Be$_3$ZnSe$_3$Te (space group No. 6) by r2SCAN => volume 19.9 Å³/atom
HgTe (space group No. 216), -1.5% biaxial strain in the (001) plane by r2SCAN => volume 35.2 Å³/atom; vs experiment: unstrained HgTe (F-43m): volume = 33.70 Å³/atom (diffraction)
PrGaSe2 (space group Pm) by PBEsol => volume 22.7 Å³/atom
chalcopyrite MgGeP$_2$, +1.6% uniaxial strain along [001] by LDA => volume 21.6 Å³/atom
Cs$_2$AgBiCl$_6$ double perovskite (space group No. 225) by PET-OMAD-S (machine-learned potential) => volume 30.4 Å³/atom; vs experiment: volume = 31.43 Å³/atom (293 K, diffraction)
BaAu$_2$Ni (space group No. 166) by HSE12s+SOC => volume 24.8 Å³/atom
BaAl$_2$S$_4$ (space group No. 97) by r2SCAN => volume 25.7 Å³/atom
YScZn$_6$ (space group No. 123) by revTPSS => volume 15.9 Å³/atom
BaSrF$_2$ (space group No. 166) by BLYP => volume 29.5 Å³/atom
GeF$_4$ (space group No. 217), at 6 GPa by rVV10 => volume 12.6 Å³/atom
orthorhombic BeSiN$_2$, at 5 GPa by r2SCAN => volume 8.2 Å³/atom; vs experiment: BeSiN2 (Pna21) at ambient pressure: volume = 8.36 Å³/atom (diffraction)
Pb$_3$Si (space group No. 51) by LDA => volume 32.2 Å³/atom
MgZn$_3$S$_4$ (space group No. 25) by PET-OMat-S (machine-learned potential) => volume 20.9 Å³/atom
MgCdGe$_2$As$_4$ (space group No. 82), -1% uniaxial strain along [100] by HSE06 => volume 24.9 Å³/atom
wolframite-type MgWO$_4$, -1% biaxial strain in the (001) plane by PET-OMAD-S (machine-learned potential) => volume 10.8 Å³/atom; vs experiment: unstrained MgWO4 (P2/c): volume = 11.00 Å³/atom (diffraction)
Ga$_4$Al (space group No. 12) by HSE06 => volume 17.9 Å³/atom